DFT results

- tetragonal PbAl2Te4 (P4/nbm): HSEsol energy of formation -0.53 eV/atom
- tetragonal TmAgTe2: r²SCAN+rVV10 energy of formation -1.04 eV/atom
- SrCa2P2 (P-3m1): r2SCAN energy of formation -1.35 eV/atom
- monoclinic BiSb3S6 (P21/m): HSE06+D3 energy of formation -0.32 eV/atom
- antiperovskite MgNi3C: r2SCAN energy of formation -0.11 eV/atom
- Ti7Sn4 (R-3m): r2SCAN energy of formation -0.36 eV/atom
- CaMo5O8 (P21/c): r2SCAN energy of formation -2.14 eV/atom
- tetragonal Ti3Cu4 (I4/mmm): PBEsol energy of formation -0.14 eV/atom; vs measured: formation enthalpy -68 kJ/mol (calorimetry)
- LaGaSe2 (R-3m): r²SCAN+rVV10 energy of formation -1.43 eV/atom
- monoclinic YTa(PO4)2(SO4) (Cc): r2SCAN energy of formation -2.59 eV/atom
- hexagonal TiCu3Al2 (P63/mmc): r2SCAN energy of formation -0.28 eV/atom
- orthorhombic Ca2ZrO4 (Pbam): r²SCAN+rVV10 energy of formation -3.56 eV/atom
- trigonal TlBi2O6 (P-31m): r2SCAN energy of formation -0.83 eV/atom
- monoclinic Rb2ZrTe3 (P21/c): r²SCAN+rVV10 energy of formation -1.22 eV/atom
- tetragonal Li2MgSnSe4 (I-4): r²SCAN+rVV10 energy of formation -1.09 eV/atom
- hexagonal SrPtSb (P-6m2): r2SCAN energy of formation -1.08 eV/atom